DFT results

WRuCu2 [Cmcm] by DFT (PBEsol) -> mean atomic volume 13.0 Å³/atom
orthorhombic BaS3 [Aea2, orthorhombic] by HSE06 hybrid DFT -> mean atomic volume 28.9 Å³/atom; vs measured: BaS3 (P21212): volume 24.16 Å³/atom (diffraction)
orthorhombic Ni2AuZn [Cmmm, orthorhombic] by PET-OMat-S (machine-learned potential) -> mean atomic volume 13.3 Å³/atom
FeRh2In [P4/mmm], -1.5% uniaxial strain along [100] by MACE-MPA-0 (machine-learned potential) -> mean atomic volume 15.3 Å³/atom